Computed values

Within OFR2, VCu5 (Cmmm) (on the lattice of VIr5) is found to have a magnetization M of 0.45 μB per atom.
TmMg3 (Pm-3m) (on the lattice of TmIn3) was studied in HISS, where its magnetization M equals 0.27 μB per atom.
MnAu3In (P21/m) was studied in PBEsol, where its magnetization M equals 0.81 μB per atom.
Mg2Gd (Fd-3m) was studied in rSCAN, where its magnetization M equals 2.84 μB per atom.
Pb4Fe3O8Cl (P4/mmm) was studied in HSE06, where its magnetization M equals 0.94 μB per atom.
Within LDA (VWN)+U, trigonal Zr2TiVS8 (P-3m1) (at a pressure of 4 GPa) is found to have a magnetization M of 0.08 μB per atom.
Within HSE06, Ca2RuBiO6 (Fm-3m) is found to have a magnetization M of 0.30 μB per atom.
monoclinic NpSi2 (C2/c) (under biaxial strain of +1.5% in the (001) plane) was studied in LDA, where its magnetization M equals 0.00 μB per atom.
Within HISS, monoclinic Fe7Ni3 (C2/m) (under uniaxial strain of +2% in the [001] direction, other dimensions fixed) (remark: doubtful: the cells may be in different spin or electronic states, so their differences needn't come from the stated change) is found to have a magnetization M of 2.30 μB per atom. In experiments on unstrained Fe0.7Ni0.3 (alloy), the saturation moment per atom is 2.272 μB (2 K, mean moment, mainly bcc with minor fcc before annealing).
MnAu (Pm-3m) was studied in PBEsol, where its magnetization M equals 0.00 μB per atom.
tetragonal Co3Al4 (I4/mmm) (under biaxial strain of -0.75% in the (001) plane) was studied in PBEsol, where its magnetization M equals 0.33 μB per atom.
Within HSE06, Ca3NiTiO6 (R-3c) (on the lattice of Ca3NiMnO6) is found to have a magnetization M of 0.18 μB per atom.
rhombohedral HfTaCr2C4 (R-3m) was studied in r2SCAN, where its magnetization M equals 0.55 μB per atom.
Within PBEsol, tetragonal NpSb (P4/mmm) is found to have a magnetization M of 2.19 μB per atom.
hexagonal FeGe ([11-20] axis strained uniaxially by +1.6%) was studied in rMS-RPBEl, where its magnetization M equals 0.70 μB per atom. When unstrained FeGe (cubic B20, P213) is measured, the saturation moment per atom is 0.5 μB.
triclinic C14H16Cu2N8S4 (P-1) (at a pressure of 1 GPa) was studied in MN15, where its magnetization M equals 0.05 μB per atom.
Within PBEsol+D3(BJ), triclinic C32H22CuN8O4S4 (P1) (at a pressure of 4 GPa) is found to have a magnetization M of 0.01 μB per atom.
Within HSE12s, orthorhombic GdScCu4 (Pnnm) is found to have a magnetization M of 1.25 μB per atom.
Within r2SCAN0, inverse trirutile Cr2TeO6 (ferromagnetic order) is found to have a magnetization M of 0.67 μB per atom.
Within HISS, tetragonal MgCrRh4Ga2 (P4/mmm) is found to have a magnetization M of 0.00 μB per atom.
orthorhombic Hf4Fe3Co (Pmmm) was studied in optPBE-vdW, where its magnetization M equals 0.12 μB per atom.
Within r2SCAN+rVV10, ScNi5 (P6/mmm) (+2.25% shear strain between [1-100] and [11-20]) is found to have a magnetization M of 0.31 μB per atom.
Within r2SCAN, tetragonal TiVO4 (I-4m2) (with the lattice vectors of TiNbO4) is found to have a magnetization M of 0.17 μB per atom.
tetragonal MnIr2Al3 (P4/mmm) (under biaxial strain of -3.6% in the (110) plane) was studied in WC, where its magnetization M equals 0.24 μB per atom.
Within r2SCAN, V5Au7 (C2/m) (remark: doubtful) is found to have a magnetization M of 0.23 μB per atom.
monoclinic Cr3Hf2Ta3C8 (P2/m) ([001] axis strained uniaxially by +1.5%) was studied in r2SCAN, where its magnetization M equals 0.43 μB per atom.
tetragonal Fe4Ir (I4/m) was studied in MS2, where its magnetization M equals 2.08 μB per atom.
rhombohedral VPbO2 (R-3m) (tetrahedral spin order) was studied in LDA, where its magnetization M equals 0.00 μB per atom.
tetragonal Co2NiPd (P4/nmm) was studied in PBEsol, where its magnetization M equals 1.09 μB per atom.
hexagonal MoReS4 (P-6m2) was studied in LDA, where its magnetization M equals 0.00 μB per atom.
Fe7Ni (I4/mmm) was studied in N12, where its magnetization M equals 2.15 μB per atom.
cubic Cr3Au (Pm-3n) (with the lattice vectors of V3Au) was studied in LDA (VWN), where its magnetization M equals 0.00 μB per atom.